Formula  Symmetry  Case  Method  Remark  Result  measured
Lu2HgS4  Fd-3m  -  r2SCAN meta-GGA  -  density 6.63 g/cm³; cohesive energy 4.73 eV/atom  -
K2FeF5  C2/m  -  r2SCAN meta-GGA  -  volume 14.8 Å³/atom  volume = 15.10 Å³/atom (296 K, diffraction)
ordered Ba0.5Ca0.5ClF  P4mm  -  r²SCAN+rVV10  -  energy of formation -3.60 eV/atom  -
Cs2KScCl6  R3  -  HSE06 hybrid DFT  -  calculated least direct gap 5.83 eV  -
K3AuPb4  Pmmn  -  r²SCAN+rVV10  -  density 6.47 g/cm³; energy above competing phases -6 meV/atom; cohesive energy 2.69 eV/atom  -
RbInTe2  C2/c  -  DFT (PBE)  -  energy of formation -0.70 eV/atom  -
NSF  P1  -  r²SCAN+D4  -  volume 17.6 Å³/atom  -
La2NiTcO6  P21/c  -  r²SCAN+U  -  largest atomic moment 1.64 μB; lead of parallel spins over the best other order -105 meV per magnetic atom  -
Pb3O2(TeO3)  Cmc21  -  DFT (PBE)  -  density 6.39 g/cm³; cohesive energy 4.05 eV/atom  Pb3O2(TeO3) (cubic): density = 6.65 g/cm³ (powder, calculated from X-ray cell)
nickel(III) chloride  P-1  -  r²SCAN+U+rVV10  -  volume 20.9 Å³/atom  -
plumbous oxide  P213  -  r²SCAN+rVV10  -  net moment 0.00 μB/atom  -
CsCaBr2Cl  Pnma  -  DFT (PBE)  -  volume 36.4 Å³/atom  -
LaY3  Pm-3m  -  r2SCAN meta-GGA  -  energy of formation 0.07 eV/atom  -
SrAgSF  P4/nmm  -  HSEsol  -  energy of formation -2.21 eV/atom  -
Rb2LiScBr6  Fm-3m  -  HSE06 hybrid DFT  -  calculated band gap 4.36 eV  -
Rb2TlYF6  Fm-3m  -  r²SCAN0  -  calculated least direct gap 6.80 eV; density 4.42 g/cm³; energy above competing phases 96 meV/atom  -
As2Se2S  Cmc21  -  HSE06+D3  -  energy of formation -0.09 eV/atom  -
AgInSn2S6  C2/m  -  HSE06 hybrid DFT  -  calculated least direct gap 2.31 eV; density 4.44 g/cm³  -
lithium nickel vanadate  Imma  -  DFT (PBE)  -  density 4.29 g/cm³; energy above competing phases 42 meV/atom; cohesive energy 5.37 eV/atom  LiNiVO4 (spinel, Fd-3m): density = 4.328 g/cm³ (X-ray density)
MgVB4  Immm  NM calculation  r2SCAN meta-GGA  -  shear modulus 209 GPa; Young's modulus 475 GPa  -
La2MgCoO6  P21/c  double counting: fixed, kelvin: 600  PBEsol+DMFT at 600 K with a fixed double counting, paramagnetic  -  paramagnet's largest lasting local moment along one axis by DMFT 1.0 μB; largest instantaneous local moment along one axis by DMFT 1.54 μB  -
Rb6O(O2)2  R-3  -  r²SCAN+rVV10  -  energy of formation -1.09 eV/atom  -
MgBe2Nb2S6  Pm  -  r2SCAN meta-GGA  -  calculated least direct gap 1.30 eV  -
Ba3TaAs3Te  P6322  NM calculation  r2SCAN meta-GGA  -  energy of formation -1.27 eV/atom  -
silver hexathiohypodiphosphate  C2/m  -  r²SCAN+D4  -  energy of formation -0.24 eV/atom  -
Co4H  I4/mmm  -  r2SCAN meta-GGA  -  volume 9.1 Å³/atom  -
BaTi(BO3)2  P63/m  -  r²SCAN+rVV10  -  bulk modulus 112 GPa  -
CrOF2  C2/c  -  r²SCAN+rVV10  -  volume 10.9 Å³/atom  -
SiO2N  R3  -  r2SCAN meta-GGA  -  calculated least direct gap 5.69 eV  -
AlMoCl6  P-31m  -  r²SCAN+rVV10  -  net moment 0.00 μB/atom  -
CsAuS3  C2/c  -  r²SCAN+rVV10  -  energy of formation -0.58 eV/atom  -
NiMn2Cl6  P2/m  -  r²SCAN+U  the magnetic order is undecided  net moment 1.11 μB/atom  -